DFT results

CdZn2Ga2O6 (space group R3m), on the lattice of CdZn2In2O6
functional: DFT (PBEsol)
remark: doubtful: the gap is so narrow that the bands may be inverted
effective mass of electrons: 0.08 m0

LiErTa (space group P6_3/mmc)
functional: PET-OMat-S (machine-learned potential)
remark: without LO-TO splitting
highest optical phonon frequency at Γ: 399 cm^-1

Ti3CN2 (space group Immm)
functional: PET-OMAD-S (machine-learned potential)
volume per atom: 9 Å³ per atom

GeSi2N4 (space group P2_1/m)
functional: r2SCAN meta-GGA
volume per atom: 11 Å³ per atom

Cu2SeSO8 (space group Amm2)
functional: HSE06 hybrid DFT
maximum atom-resolved spin moment: 0.814 Bohr magnetons

double perovskite Ba2MgWO6 (space group Fm-3m)
functional: PBE0@PBE
calculated bandgap energy: 5.3 eV

Pt3NiGe2Si2 (space group Pm), (001) plane strained biaxially by +1.5%
functional: PET-OMat-S (machine-learned potential)
volume per atom: 16 Å³ per atom

Ba2BiNbO6 (space group Amm2)
functional: DFT (PBE)
calculated bandgap energy: 0.9 eV
experimental value: Ba2BiNbO6 (double perovskite, R-3): band gap 2.8 eV (film, 300 K, UV-vis-NIR absorption)